Calculated properties

Formula & Symmetry & Case & observed & Theory & Remark & Result \\
\hline
gamma-selenium dioxide & Pmc2_1, #26 & -2% equibiaxial strain in (001) & unstrained SeO2 (P42/mbc): volume 14.58 Å³/atom (139 K, diffraction) & PET-OMat-S+D3(BJ) (machine-learned potential) & - & volume 14 Å³/atom \\
PtPd3Fe4 & I4/mmm, #139 & non-spin-polarized & - & AM05 & doubtful: it includes the strain energy of another functional's geometry & energy relative to the ferromagnetic start 694.2 meV per Fe atom \\
LuScB2O6 & R-3, #148 & - & - & HSE06 & - & theoretical smallest direct gap 6.589 eV; hole mass (harmonic mean over directions) 1.502 m_e \\
Mg2HgCdSe4 & P3 & - & - & HSE06 & - & energy relative to the P3m1 order 0.410 meV/atom \\
Mo2Mn3Al & Cmmm, #65 & - & - & RPA@PBEsol & doubtful: it includes the strain energy of another functional's geometry & energy of formation -0.1 eV/atom \\
Sb4SeS2 & R-3m, #166 & - & - & LDA & - & energy of formation -0.2 eV/atom \\
CaGeTe2O8 & R-3m, #166 & - & - & PBEsol & - & volume 14 Å³/atom \\
Ti5C4N & Immm & +0.75% biaxial strain in the (010) plane & - & PBEsol & - & volume 10 Å³/atom \\
In6N2P3Sb & Pm, #6 & ε_biax = +1% in the (010) plane, all other strains zero & - & r²SCAN & - & density of states within about 0.4 eV of the Fermi level 0.090 states/eV per atom; energy relative to the unstrained cell 2.238 meV/atom; mean in-plane stress, positive in tension 1.690 GPa \\
Na2Cu2CaBi2 & R-3m, #166 & - & - & SCAN+rVV10 & - & density of states within about 0.2 eV of the Fermi level 0.110 states/eV per atom \\
ZnAl2B6 & P6/mmm & P6/mmm order with 50% unlike pairs & - & HSE12s & - & theoretical band gap 0.0 eV \\
HfSnTe4 & P-3m1, #164 & 2 GPa & - & HSE06+D3(BJ) & - & density of states within about 0.4 eV of the Fermi level 0.197 states/eV per atom \\
SnBi2ZrO6 & R3, #146 & - & - & MACE-MPA-0+D3(BJ) (machine-learned potential) & - & energy of formation -2.0 eV/atom \\
BaSrSi4 & P6/mmm, #191 & with the lattice vectors of BaCaSi4 & - & WC & - & density of states within about 0.4 eV of the Fermi level 0.488 states/eV per atom \\
cubic perovskite strontium metasilicate & - & -0.5% equibiaxial strain in (001) & unstrained SrSiO3 (C2/c): volume 14.87 Å³/atom (293 K, diffraction) & PBEsol & - & volume 10 Å³/atom \\
ZrMnIr & Imma, #74 & +1.5% equibiaxial strain in (001) & - & PBEsol & - & density of states within about 0.2 eV of the Fermi level 1.005 states/eV per atom; largest spin moment on one atom 2.259 μB; energy relative to the unstrained cell 6.889 meV/atom; mean in-plane stress, positive in tension 4.745 GPa \\
A15 vanadium-gallium & Pm-3n, #223 & - & - & r²SCAN & - & density of states within about 0.2 eV of the Fermi level 1.707 states/eV per atom \\
IrSeSO8 & Cm, #8 & - & - & r2SCAN+D3(BJ) & - & net moment 0.1 μB/atom \\
V6CoPd & Pm-3, #200 & - & - & OFR2 & - & volume 13 Å³/atom \\
C6H14O5 & C2 & - & - & LDA & - & hole mass (harmonic mean over directions) 2.672 m_e \\
Cu2MnSiS3Se & Cm, #8 & with the lattice vectors of Cu2CdSiS3Se & - & r²SCAN & - & elastic Debye temperature 335.0 K \\
TiCo4Ga3 & Pmmm, #47 & - & - & PBEsol & - & energy of formation -0.4 eV/atom \\
CoPtPd2 & Pmmm & - & - & MACE-MPA-0 (machine-learned potential) & without LO-TO splitting & top optical phonon 203 cm-1 \\
TiCoPtZn & F-43m, #216 & - & - & GAM & not the ground state & density of states within about 0.2 eV of the Fermi level 0.429 states/eV per atom; mean Fermi velocity 3.564 10⁵ m/s; spin polarisation near the Fermi level 71.09 %; shear modulus (Hill average) 74.77 GPa; Young's modulus (Hill average) 191.7 GPa; elastic constant C11 199.8 GPa \\